According to r²SCAN, ordered Cd0.5Hg0.25Zn0.25Se (space group Amm2) has a volume per atom of 27 A^3/atom.
At the HSE level, monoclinic barium bismuth oxide (space group C2/m) (under 12 GPa) shows a longest Bi–X distance (X = first-shell neighbor) of 2.242 Å and a ΔV/V0 of -7.966 %.
According to r²SCAN, Ba2InTe4 (space group P21/m) ((001) in-plane biaxial strain of +2%) has an a-axis length of 8.538 Å, a unit cell dimension b of 6.971 Å, a c-axis lattice parameter of 9.809 Å, a crystal density of 5.367 g/cm³, a mean NN distance of 3.009 Å and a shortest bond length from Ba to its first coordination sphere of 3.558 Å.
According to GGA-PBEsol, MoCo2Ti (space group I4/mmm) (under 10 GPa) has a volume per atom of 12 A^3/atom.
At the GGA-PBEsol level, GaAl2B2P5 (space group R3m) shows a volume per atom of 17 A^3/atom.
At the GGA-PBEsol level, V2FePt5 (space group P-4m2) (remark: doubtful) shows an E_f of -0.4 eV/atom.
According to LAK, NaCl-type cadmium(II) telluride ((111) in-plane biaxial strain of +0.75%) has a volume per atom of 31 A^3/atom. In the lab, unstrained CdTe (F-43m) shows a volume of 34.01 Å³/atom (diffraction).
According to r²SCAN+rVV10, ZrMoSi (space group Pnma) has a N(E) within ~0.4 eV of EF of 0.433 states/eV per atom.
According to LAK, Cs2LiVI6 (space group P-3m1) (+3% uniaxial strain along [0001]) has a magnetic moment of 0.2 Bohr magnetons per atom.
At the PET-OMat-S (machine-learned potential) level, MnFe2CoNi (space group P4mm) shows a frequency of the lowest Γ-point optical mode (negative values denote imaginary frequencies) of 62.85 cm-1.
According to GGA-PBEsol, MnFe5Pd2 (space group Pmmm) ((001) in-plane biaxial strain of +2%) has a calculated band gap Eg of 0.0 eV.
According to rev-vdW-DF2, MnSe (space group P-3m1) (+2% biaxial strain in the (0001) plane, other dimensions held) has a maximum site-projected spin moment of 3.756 μ_B, a 50th-percentile optical transition energy of 3.109 eV, a ΔE vs. the undeformed cell of 4.250 meV/atom and an average in-plane stress (σxx + σyy)/2 (tensile > 0) of 1.550 GPa.